{"formula": "magnesium aluminum oxide MgAl2O4", "sg": "I4_1/amd", "case": "(001) face", "xc": "r2SCAN", "remark": "may be polar", "surface energy [J/m2]": 2.22, "measured": "MgAl2O4 (spinel, Fd-3m): mean surface energy = 1.8 J/m² (surface enthalpy, derived indirectly, oxide melt solution calorimetry)"}
{"formula": "B4 Hf1 Si1 Ta2", "sg": "P-6m2", "xc": "PBEsol", "net moment [μB/atom]": 0.00}
{"formula": "(11-1)-oriented wolframite-type NiMoO4 surface", "sg": "P2/c", "xc": "r2SCAN", "surface energy [J/m2]": 0.87}
{"formula": "Y4HfNb2O12", "sg": "C2/m", "xc": "r2SCAN", "bulk modulus [GPa]": 182}
{"formula": "potassium gallium antimonide KGaSb2", "sg": "P4_2/mnm", "xc": "r2SCAN+rVV10", "energy of formation [eV/atom]": -0.40}
{"formula": "HfGe", "sg": "Cmcm", "xc": "r2SCAN", "mean energy of a set of vacancies [eV]": 1.23}
{"formula": "lanthanum cobalt boride LaCo2B2", "sg": "I4/mmm", "case": "(103) face, non-spin-polarized", "xc": "r2SCAN+rVV10", "work function [eV]": 3.62}
{"formula": "Zr8N9", "sg": "P-3m1", "case": "(0001) surface", "xc": "r2SCAN", "remark": "on (0001), O next to Zr, H to N and Zr", "barrier to splitting gaseous H2O in r2SCAN [eV]": 0.06, "barrier to splitting adsorbed H2O in r2SCAN [eV]": 0.50, "transition-state energy for splitting H2O in r2SCAN [eV]": 0.06}
{"formula": "gallium iridium selenide Ga2Ir3Se4", "sg": "P2_1/c", "case": "neutral Ga monovacancy (V_Ga)", "xc": "r2SCAN", "change of the net moment by a vacancy [μB]": 0.00}
{"formula": "Mn2InN", "sg": "R-3m", "xc": "r2SCAN", "net moment [μB/atom]": 0.00}
{"formula": "TlCu3Ni3Ga(P2O7)4", "sg": "P1", "xc": "r2SCAN+U", "density [g/cm³]": 4.52, "energy above competing phases [meV/atom]": 61}
{"formula": "BaCuScS3", "sg": "Cmcm", "xc": "HSE06", "calculated band gap [eV]": 1.77, "measured": "band gap = 2.06 eV (powder, diffuse reflection spectroscopy)"}
{"formula": "lithium chromium oxide Li2CrO4", "sg": "R-3", "xc": "r2SCAN+U", "energy of formation [eV/atom]": -2.08, "measured": "formation enthalpy = -1389 kJ/mol, or -2.056 eV/atom (298.15 K, National Bureau of Standards evaluation of thermochemical measurements)"}
{"formula": "Be2 Ca1 F6 H6 N2", "sg": "P-3", "xc": "HSE06", "calculated band gap [eV]": 8.80}
{"formula": "B3 Ca1 Ga1 O7", "sg": "Cmme", "xc": "a search for surface states (r2SCAN)", "remark": "may differ on a face or cut of like energy", "calculated part of the gap that surface states fill [eV]": 0.89, "calculated reach of filled surface states into the gap [eV]": 0.23, "calculated reach of empty surface states into the gap [eV]": 0.66}
{"formula": "LiCu4Mg9BeGa5Te20", "sg": "I-4", "xc": "r2SCAN+rVV10", "volume [Å³/atom]": 29.7}
{"formula": "Cr2O2(TeO3)", "sg": "P-1", "xc": "r2SCAN", "largest atomic moment [μB]": 2.32, "magnetisation [T]": 0.00, "lead of parallel spins over the best other order [meV per magnetic atom]": -37}
{"formula": "Ba2ZnGa intermetallic", "sg": "P2_1/m", "xc": "r2SCAN", "energy of formation [eV/atom]": -0.34}
{"formula": "thorium germanide ThGe", "sg": "P6_3/mmc", "xc": "r2SCAN", "shear modulus [GPa]": 38, "Young's modulus [GPa]": 98}
{"formula": "strontium gallium antimonide Sr3GaSb3", "sg": "P2_1/c", "xc": "r2SCAN+rVV10", "shear modulus [GPa]": 24, "Young's modulus [GPa]": 60, "measured": "shear modulus = 22.3 GPa (polycrystal, 98% dense, 300 K, ultrasonic sound velocities)"}
{"formula": "Ir", "sg": "C2/m", "case": "non-spin-polarized", "xc": "r2SCAN", "density [g/cm³]": 20.69, "cohesive energy [eV/atom]": 6.89, "states at Fermi level [per eV per atom]": 1.03, "measured": "Ir (A1, Fm-3m): cohesive energy = 160 kcal/mol (heat of sublimation at 298 K); Ir (cubic, Fm-3m): density = 22.5 g/cm³"}
{"formula": "Pd2AuTl intermetallic", "sg": "P4/mmm", "case": "(212) face", "xc": "r2SCAN", "surface energy [J/m2]": 1.06}
{"formula": "silver tungsten nitride AgW4N6", "sg": "Pmm2", "xc": "r2SCAN", "shear modulus [GPa]": 65, "Young's modulus [GPa]": 176}
{"formula": "Ag1 Gd1 Hg22 Mg8 Te32", "sg": "Cm", "xc": "r2SCAN+rVV10", "volume [Å³/atom]": 34.5}